DFT results

ZnSc2S4 [Fd-3m], on the r2SCAN structure / QSGW with the vertex / calculated lowest direct bandgap 2.27 eV; vs measured: optical gap 2.1 eV (at 300 K, by optical measurement)
n = 2 Ruddlesden–Popper Sr$_{3}$Ti$_{2}$O$_{7}$, geometry: r2SCAN / PBEsol-1/2 / calculated lowest direct bandgap 3.76 eV